DFT results

When Ba$_{2}$TlPCl$_{2}$ (P-6m2) (-2.25% uniaxial deformation along [1-100]) is calculated with PBEsol (remark: without LO-TO splitting), the highest Γ-point phonon frequency is 251 1/cm.
When VRuCoAg (Pmmm) is calculated with PET-OMat-S (machine-learned potential) (remark: without LO-TO splitting), the highest Γ-point phonon frequency is 247 1/cm.
We ran r2SCAN on CsUO3Br (P21/m) (+2% uniaxial strain along [010]) (remark: without LO-TO splitting) and found that its highest Γ-point phonon frequency is 843 1/cm.
When RhPt5Ru4 (P4/mmm) is calculated with PBEsol (remark: without LO-TO splitting), the highest Γ-point phonon frequency is 220 1/cm.
We ran MACE-MPA-0 (machine-learned potential) on Mg$_{2}$Pd$_{2}$TeSeO$_{12}$ (C2) (remark: without LO-TO splitting) and found that its highest Γ-point phonon frequency is 635 1/cm.
We ran r2SCAN on B20 FeSi (remark: without LO-TO splitting) and found that its highest Γ-point phonon frequency is 489 1/cm. In the lab, it shows a highest zone-centre phonon of 454 cm⁻¹ (cubic B20, single crystal, 4 K, far-infrared reflectivity).
When Ni$_{3}$AgCu$_{2}$ (P3m1) is calculated with MACE-MPA-0 (machine-learned potential) (remark: without LO-TO splitting), the highest Γ-point phonon frequency is 260 1/cm.
When Cu$_{5}$S (C2/m) is calculated with HSE06 (remark: doubtful: it relaxed to a cell whose proportions differ from the given one's by over 8%; without LO-TO splitting), the highest Γ-point phonon frequency is 222 1/cm.
When Ag$_{5}$PO$_{4}$F$_{2}$ (Amm2) is calculated with SevenNet-l3i5+D3(BJ) (machine-learned potential) (remark: without LO-TO splitting), the highest Γ-point phonon frequency is 936 1/cm.
We ran PBEsol on rock-salt NaCl (Fm-3m) (+0.75% isotropic strain within the (110) plane) (remark: without LO-TO splitting) and found that its highest Γ-point phonon frequency is 167 1/cm. Measurements on NaCl (Fm-3m) find a highest zone-centre phonon of 164 cm⁻¹ (film, far-infrared transmission).
We ran LDA on CuInSn (F-43m) (remark: without LO-TO splitting) and found that its highest Γ-point phonon frequency is 163 1/cm.
We ran MACE-MPA-0 (machine-learned potential) on AgAu$_{2}$AsS$_{4}$ (Pmn2$_{1}$) (remark: without LO-TO splitting) and found that its highest Γ-point phonon frequency is 310 1/cm.